Calculated properties

| Compound | Space group | measured | Theory | Enthalpy of formation [eV/atom] |
|---|---|---|---|---|
| monoclinic HgCN₂ | P2₁/c | HgCN2 (phase not stated): formation enthalpy 276 kJ/mol (298 K) | r²SCAN+D4 | 0.42 |
| orthorhombic LiB | Pmma | - | PBEsol | 0.08 |
| Heusler Co₂TiSn | Fm-3m | formation enthalpy -154 kJ/mol, or -0.398 eV/atom (powder, 298 K, high-temperature direct synthesis calorimetry) | r²SCAN | -0.37 |
| rhombohedral Sc₇As₅Te₂ | R-3m | - | PBEsol | -1.43 |
| orthorhombic CaMgCd₂O₄ | Pmn2₁ | - | r²SCAN | -2.07 |
| hexagonal Ti₃BeC₃ | P6₃/mmc | - | PBEsol | -0.60 |
| K5Sr2O2 | I-42m | - | r²SCAN | -1.26 |
| tetragonal MgNiO₂ | P4/mmm | - | r²SCAN+U | -2.16 |